Simulation summary

crystal, symmetry, system, functional, result, observed
Sr2Dy2CuAuTe3Se3, P2_1/m, temperature: 300, r²SCAN+rVV10, lattice thermal conductivity along c at 300 K by the Boltzmann equation in r2SCAN 0.39 W/(m K), -
Ga2TeSe, P6_3mc, -, HSE06, calculated least direct gap 1.24 eV; calculated band gap with spin-orbit coupling 1.15 eV, "GaTe0.5Se0.5 (alloy, monoclinic, C2/m): band gap = 1.8 eV (nanostructure, photoluminescence)"